Pt5Se4 (P21/c): calculated and measured properties

Volume: expt.: 18.35 Å³/atom (diffraction) | calculated: r2SCAN meta-GGA 18.78 Å³/atom; PET-OMATPES (a learned potential that was trained on r²SCAN), at its own relaxed structure and not DFT's 18.79 Å³/atom; rev-vdW-DF2 18.92 Å³/atom; PET-OMat-S (machine-learned potential) 19.15 Å³/atom; DFT (PBEsol) 18.37 Å³/atom; HSE06 hybrid DFT 18.5 Å³/atom; DFT-LDA 18 Å³/atom; PET-MAD (a learned potential that was trained on r²SCAN), at its own relaxed structure and not DFT's 18.85 Å³/atom; DFT (PBE) 19.19 Å³/atom; AM05 18.33 Å³/atom; GFN1-xTB (tight binding) 19.59 Å³/atom; optB88-vdW 19.34 Å³/atom; PET-OMat (a learned potential that was trained on PBE), at its own relaxed structure and not DFT's 19.15 Å³/atom; PBE0 18.51 Å³/atom
Formation energy: expt.: -63.4 kcal/mol, or -0.305 eV/atom (formation enthalpy, 298 K) | calculated: DFT-LDA -0.335 eV/atom; HSE06 hybrid DFT -0.435 eV/atom; r²SCAN, corrected for spin-orbit coupling -0.349 eV/atom; rVV10 -0.277 eV/atom; HSEsol -0.456 eV/atom; DFT (PBE) -0.309 eV/atom; r2SCAN meta-GGA -0.375 eV/atom; PET-MAD-S 1.6 (machine-learned potential) -0.373 eV/atom; DFT (PBEsol) -0.322 eV/atom; r²SCAN+D3 -0.369 eV/atom; BEEF-vdW -0.266 eV/atom; AM05 -0.299 eV/atom; PET-OMATPES (a learned potential that was trained on r²SCAN), at its own relaxed structure and not DFT's -0.373 eV/atom; revPBE -0.261 eV/atom
Density: expt.: 12.79 g/cm³ (luberoite, measured specific gravity, synthetic) | calculated: r2SCAN meta-GGA 12.69 g/cm³